Computed values

Crystal	Space group	Theory	Remark	Result	experiment
tetragonal O$_{4}$PbW	-	DD-r²SCANH with spin-orbit coupling	-	calculated band gap 4.9 eV	band gap 3.9 eV (scheelite)
Cr$_{2}$NiO$_{4}$	Imma, #74	r²SCAN+U	the magnetic order is undecided	magnetic moment 0.1 μB/atom	Cr2NiO4 (spinel, Fd-3m): saturation moment per atom 0.043 μB
cryolite-type F$_{6}$Na$_{3}$Ni	-	r²SCAN+U	-	E$_{form}$ -2.6 eV atom⁻¹	-
AgBiS$_{2}$	R-3m, #166	r²SCANh	-	calculated direct gap E$_{g}$^dir 2.00 eV; D$_{calc}$ 7.11 g cm⁻³; signed distance to the hull of all other phases (positive above) 13 meV/atom	AgBiS2 (matildite, P-3m1): density 7.07 g/cm³
AlAu$_{2}$InTh$_{2}$	P-4m2, #115	r2SCAN	-	atomic volume 27 Å3/atom	-
Sb$_{2}$SrZn$_{2}$	P-3m1, #164	r²SCAN+rVV10	-	atomic volume 27 Å3/atom	volume 27.06 Å³/atom (diffraction)
OsInGa2	P-421m	HSE06	-	calculated band gap 0.6 eV	-
Cs$_{2}$I$_{6}$Ti	Fm-3m, #225	HSEsol	-	magnetic moment 0.0 μB/atom	-
KNa4F5	I4/mmm	r²SCAN+U	-	E$_{form}$ -2.9 eV atom⁻¹	-
AlCo$_{4}$MnSc$_{2}$	P4/mmm, #123	r2SCAN	-	E$_{form}$ -0.3 eV atom⁻¹	-
Al$_{2}$Te$_{6}$Zn$_{3}$	P31m, #157	HSEsol	-	magnetic moment 0.0 μB/atom	-
F$_{6}$MnNa$_{2}$Pd	P2$_{1}$/c, #14	r²SCAN+U	-	magnetic moment 0.3 μB/atom	-